{"formula": "Pt2ZnCoO4", "sg": "P2/m", "case": "N substituting for O (next to 1 Co, 1 Pt and 2 Zn), 1 in 16", "xc": "DFT (r2SCAN)", "remark": "doubtful: it includes the strain energy of another functional's geometry", "substitutional energy [eV]": 3.04}
{"formula": "B4N3P", "sg": "R-3m, no. 166", "case": "freestanding sheet, 3 layers", "xc": "DFT (LDA)", "remark": "doubtful", "IP [eV]": 6.05}
{"formula": "GaAl3AsSb3", "sg": "R3m", "case": "(11-20) surface, 8.6 Å film", "xc": "r2SCAN+rVV10", "theoretical direct band gap [eV]": 1.431}
{"formula": "beta-Si3N4", "case": "aluminum-on-silicon substitution, 1 in 12", "xc": "DFT (LDA)", "remark": "doubtful: it includes the strain energy of another functional's geometry", "substitutional energy [eV]": 1.42}
{"formula": "NiTe", "case": "(10-10) surface slab, about 10 Å thick", "xc": "DFT (LDA)", "density of electronic states g(E) within roughly 0.2 eV on either side of the Fermi level [states/eV per atom]": 0.582}
{"formula": "WMoSe2Te2", "sg": "P3m1", "xc": "PBE0", "theoretical largest gap near EF [eV]": 1.730, "theoretical HOMO-LUMO energy gap ΔEHL [eV]": 1.730}
{"formula": "Ga4AlSb3As2", "sg": "Imm2, no. 44", "xc": "DFT (r2SCAN)", "crystallographic density Dx [g/cm³]": 5.168, "mean NN distance [Å]": 2.525, "lattice constant a [Å]": 4.217, "unit-cell parameter b [Å]": 21.03, "lattice constant c [Å]": 5.949, "mean interatomic distance between antimony and its 4 nearest neighbouring atoms [Å]": 2.640}
{"formula": "ordered PtGe0.5Si0.5", "sg": "P2_1/m, no. 11", "xc": "PET-OMAD-S (machine-learned potential)", "bulk modulus [GPa]": 171}
{"formula": "RbBH4", "case": "(001) film, about 10 Å thick (on the ordered crystal's own axes)", "xc": "optB88-vdW", "EA [eV]": 0.66}
{"formula": "zinc-blende HgSe", "sg": "F-43m", "xc": "PBE+D4", "atomic volume [Å³ per atom]": 29.8, "measured": "volume 28.07 Å³/atom (diffraction)"}
{"formula": "Na6ZnSn2(010)", "sg": "C2/m, no. 12", "case": "8.2 Å film", "xc": "PBE+D3(BJ)", "remark": "doubtful: it includes the strain energy of another functional's geometry", "surface energy σ [J m-2]": 0.53}
{"formula": "ordered PbTe0.75S0.25", "sg": "Pm-3m, no. 221", "xc": "DFT (r2SCAN)", "atomic volume [Å³ per atom]": 32.9}
{"formula": "InGaSeTe", "sg": "R3m, no. 160", "case": "antimony-on-tellurium substitution, 1 in 7", "xc": "r2SCAN+D3(BJ)", "lattice constant a [Å]": 4.070, "lattice constant c [Å]": 24.79, "average bond length at the dopant site (3 nearest neighbors) [Å]": 2.609, "per-atom volume change ΔV/V0 [%]": -1.036}
{"formula": "ordered InP0.2As0.8(11-20)", "sg": "R3m, no. 160", "case": "6.4 Å film", "xc": "SevenNet-l3i5 (machine-learned potential)", "surface energy σ [J m-2]": 0.46}
{"formula": "W2AlGaB2", "sg": "C2, no. 5", "case": "germanium-on-aluminum substitution, 1 in 5", "xc": "r2SCAN+SOC", "density of electronic states g(E) within roughly 0.4 eV on either side of the Fermi level [states/eV per atom]": 0.203}
{"formula": "SrNi2As2(101)", "sg": "I4/mmm, no. 139", "case": "3.9 Å film", "xc": "DFT (PBE)", "surface energy σ [J m-2]": 0.66}
{"formula": "AuAl(100)", "sg": "P2_1/m, no. 11", "case": "6.4 Å film", "xc": "DFT (PBE)", "mean NN distance [Å]": 2.606, "distance between the top and bottom atomic planes of the slab [Å]": 4.942, "minimum atomic pair distance r_min [Å]": 2.592}
{"formula": "CsK3IBr3", "sg": "Pm-3m, no. 221", "case": "neutral potassium monovacancy, 32-atom cell, from the pure elements", "xc": "PW91", "remark": "doubtful: it includes the strain energy of another functional's geometry", "energy of formation [eV]": 4.39}
{"formula": "ordered Hg0.2Mg0.8S", "sg": "Cm, no. 8", "case": "bromine-on-sulfur substitution (site 2 of 5), 1 in 15", "xc": "DFT (PBEsol)", "remark": "doubtful: the moment doesn't fit the electron count, so bands are partly filled on this k-mesh", "theoretical largest gap near EF [eV]": 1.591, "theoretical HOMO-LUMO energy gap ΔEHL [eV]": 0.000}
{"formula": "KInSe2", "sg": "I-42d, no. 122", "xc": "DFT (PBE)", "static k value": 11.2}
{"formula": "HfSi5C6", "sg": "Pm", "xc": "GFN1-xTB (tight binding)", "theoretical largest gap near EF [eV]": 1.337, "theoretical HOMO-LUMO energy gap ΔEHL [eV]": 1.337}
{"formula": "MgPb3O4", "sg": "I4mm, no. 107", "xc": "DFT (LDA)", "atomic volume [Å³ per atom]": 18.0}
{"formula": "Li2ZrTeO6", "sg": "R3", "xc": "WC", "theoretical largest gap near EF [eV]": 3.107, "theoretical HOMO-LUMO energy gap ΔEHL [eV]": 3.107, "measured": "band gap 4.08 eV"}
{"formula": "heazlewoodite (Ni3S2)", "case": "(0001) facet, 7.1 Å film", "xc": "DFT (r2SCAN)", "surface energy σ [J m-2]": 1.43}
{"formula": "In2GaAs3(100)", "sg": "Imm2, no. 44", "case": "8.5 Å film", "xc": "DFT (LDA)", "EA [eV]": 4.37}
{"formula": "CaMgSi", "sg": "P-6m2", "case": "(11-20) surface, 11.4 Å film", "xc": "vdW-DF-C09", "remark": "doubtful: it includes the strain energy of another functional's geometry", "surface energy σ [J m-2]": 1.12}
{"formula": "CdHgZnS3(010)", "sg": "Imm2, no. 44", "case": "5.9 Å film", "xc": "PBE+D3(BJ)", "EA [eV]": 4.11}
{"formula": "TaMoSe4", "sg": "P-6m2, no. 187", "case": "bismuth-on-selenium substitution (next to 3 Ta), 1 in 16", "xc": "PBE+D3(BJ)", "density of electronic states g(E) within roughly 0.4 eV on either side of the Fermi level [states/eV per atom]": 0.307}
{"formula": "WMo2", "case": "(010) surface slab, about 9 Å thick ({110} on the underlying cubic axes)", "xc": "DFT (r2SCAN)", "electron work function [eV]": 4.74}
{"formula": "B2AlN3(100)", "sg": "I-4m2, no. 119", "case": "5.4 Å film", "xc": "PBE0@PBE", "EA [eV]": 2.80}
{"formula": "LaRhGe3", "sg": "I4mm, no. 107", "xc": "rev-vdW-DF2", "density of electronic states g(E) within roughly 0.4 eV on either side of the Fermi level [states/eV per atom]": 0.347}
{"formula": "Ti2RuAl", "sg": "P4/mmm", "xc": "DFT (PBEsol)", "C13 [GPa]": 141.9, "C33 [GPa]": 180.4, "C44 [GPa]": 76.77, "polycrystalline Poisson's ratio ν (Hill average)": 0.349, "polycrystalline longitudinal elastic wave velocity vl [km/s]": 6.104, "polycrystalline transverse sound velocity [km/s]": 2.941}